[SevenNet-l3i5 (machine-learned potential)] InNiSb2 (space group P-4m2): average volume per atom = 28.2 Å3/atom
[DFT-PBE] SnSi5C6 (space group P3m1), -4.5% equibiaxial strain in (0001): average volume per atom = 10.5 Å3/atom
[DFT-PBEsol] MoGeSi (space group I4mm), -1.2% equibiaxial strain in (110): a-axis length = 3.233 Å, c = 7.912 Å, calculated density = 7.897 g/cm³, average nearest-neighbor distance = 2.592 Å, minimum first-shell distance around Si = 2.591 Å, maximum first-shell bond length around silicon = 2.695 Å
[DFT (LDA)] Sr2NiMoSe6 (space group Fm-3m) (remark: doubtful: it includes the strain energy of another functional's geometry): formation energy from the elements = -0.72 eV/atom
[DFT-PBE] Mn2FeCo (space group Pmm2), uniaxial strain ∥ [001]: +1% (remark: doubtful): average DOS within approximately ±0.2 eV of the Fermi level = 1.167 states/eV per atom, Fermi velocity averaged over the Fermi surface = 2.690 10⁵ m/s, energy relative to the unstrained structure = 1.411 meV atom⁻¹, uniaxial stress (tension positive) = 4.140 GPa
[HSE06@PBE] calcium fluoride (space group P42/mnm), +3.6% equibiaxial strain in (001): calculated direct band gap = 8.833 eV [lab value: unstrained CaF2 (Fm-3m): smallest direct gap 12.1 eV (far-UV reflectance)]
[DFT (LDA)] Y2ScInN4 (space group R3m), -1.5% biaxial strain in the (0001) plane: calculated direct band gap = 1.296 eV
[AM05] CaZn2Si2 (space group P4/nmm): average DOS within approximately ±0.2 eV of the Fermi level = 0.206 states/eV per atom
[rSCAN] Co3NiSi8 (space group Cmmm), at 16 GPa: average DOS within approximately ±0.4 eV of the Fermi level = 0.240 states/eV per atom
[DFT-PBEsol] PbHg2SeTe2 (space group Imm2): average volume per atom = 36.1 Å3/atom
[WC] Ga2AlN3 (space group P-3m1), pressure: 8 GPa: average volume per atom = 8.8 Å3/atom
[r²SCAN+rVV10] H2SeO4 (space group P212121), uniaxial strain ∥ [010]: +1%, transverse dimensions constant: electron band mass = 0.61 m_0
[DFT (r2SCAN)] KNa4CoO4 (space group Pmn21): magnetic moment = 0.00 μB per atom
[DFT-PBEsol] InScO3 (space group C2/m): electron band mass = 0.41 m_0
[DFT-PBE] BeZnO2 (space group Pmn21), -1% equibiaxial strain in (001): calculated direct band gap = 2.295 eV
[DFT-PBEsol] MgZn2O3 (space group P63mc): hole conductivity effective mass (directional harmonic mean) = 0.651 m_0
[revTPSS] B7N6Sb (space group I-4m2): calculated energy gap = 0.00 eV
[DFT (r2SCAN)] MnCuCoNi5 (space group Pmmm): calculated energy gap = 0.00 eV
[PET-OMat-S (machine-learned potential)] ordered Ge0.25Si0.75 (space group P3m1), +1.2% equibiaxial strain in (0001): average volume per atom = 21.6 Å3/atom
[DFT-PBEsol] Ga2AlP3 (space group Cc), +1.5% uniaxial strain along [001]: a-axis length = 6.681 Å, b = 11.51 Å, c = 6.773 Å, calculated density = 3.523 g/cm³, average nearest-neighbor distance = 2.360 Å, minimum first-shell distance around P = 2.358 Å
[hybrid DFT (HSE06)] vacancy-ordered double perovskite Rb2TiCl6 (space group Fm-3m): calculated energy gap = 3.54 eV
[HSE06@PBE] lead zirconate (space group Amm2), -1.6% equibiaxial strain in (001): calculated direct band gap = 3.980 eV
[PBE+D2] hexagonal close-packed magnesium, uniaxial strain ∥ [11-20]: +1.5% (remark: doubtful): energy relative to the unstrained structure = -0.010 meV atom⁻¹
[DFT (r2SCAN)] Pb2ZrSnO6 (space group Amm2), pressure: 6 GPa: maximum first-shell bond length around oxygen = 2.133 Å, dilatation ΔV/V = -3.828 %